First-principles data

HSE12s predicts that SrGeO3 [Pm-3m] has a calculated widest gap near the Fermi level of 2.775 eV and a calculated gap between filled and empty levels of 2.775 eV. Experimentally, it has a band gap of 2.7 eV (cubic perovskite).

r²SCAN gives triclinic ordered InGa₀.₅Al₀.₅NP [P1] a volume of 18 Å³ per atom.

r2SCAN+D3(BJ)-ATM gives a 2D slab of I2 O1 Ta1 a calculated widest gap near the Fermi level of 1.242 eV and a calculated gap between filled and empty levels of 1.242 eV.

HSE06 gives the (110) facet of tetragonal Cr1 Mo4 Ta3 [P4/mmm] (8.9 Å slab) a density of states within about 0.2 eV of the Fermi level of 0.575 states/eV per atom.

LDA gives a (110)-oriented slab of Cl6 Cs2 Fe1 Li1 (t ≈ 14 Å, outermost Cl atoms replaced with F) an electron affinity of 5.6 eV.

LDA gives the (100) facet of orthorhombic Co5 V1 [Cmmm] (8.7 Å slab) (remark: doubtful) a magnetic moment of 0.8 μB per atom.

LDA gives the (100) facet of tetragonal Ga2 Po1 Se4 [I4/m] (11.3 Å slab) an ionization energy of 5.4 eV.

r²SCAN gives S substituting for O (next to 2 Mn and 1 W) in Mn2HfWO8 [Cmmm] (1 in 16) (remark: not the ground state; doubtful: it includes the strain energy of another functional's geometry) a substitution energy of 3.7 eV.

SG4 gives the (11-20) surface of ZrTiAs2 [P-3m1] (7.4 Å film) (remark: doubtful: it includes the strain energy of another functional's geometry) a surface energy of 1.6 J/m².

HSE06 gives a neutral Zn vacancy in monoclinic Ga5 Ti5 Zn2 [C2/m] (36-atom supercell) a density of states within about 0.4 eV of the Fermi level of 0.428 states/eV per atom.

AK13 predicts that monoclinic ordered Cd₀.₆Zn₀.₃Hg₀.₁Se₀.₂Te₀.₈ [Pm] has a hole mass (harmonic mean over directions) of 0.339 m_e.

r²SCAN gives rhombohedral ordered Cd₀.₅Zn₀.₅S₀.₇₅Se₀.₂₅ [R3m] a formation energy of -0.9 eV per atom.

r2SCAN+D3(BJ) predicts that a neutral I-on-Te antisite (site 3 of 7) in As5Te7I [P1] (26-atom cell) (remark: doubtful) has a calculated gap between filled and empty levels of 0.058 eV.

HSE06 gives substitutional Ti on the Bi site in rhombohedral Al2 Bi1 La1 O6 [R3] (1-in-4 replacement) (remark: doubtful: it includes the strain energy of another functional's geometry) a substitution energy of -3.5 eV.

LDA gives full-Heusler ScPd₂Sn a calculated band gap of 0.0 eV. When it is measured, the band gap is 0 eV (BiF3 type, a metal, no gap).

r²SCAN gives substitutional Zn on the Pt site (next to 2 Pt, 4 Si, 4 Ti and 2 Zr) in orthorhombic ordered Zr₀.₅Ti₀.₅PtSi [Pmc2₁] (1-in-8 replacement) a substitution energy of 2.1 eV.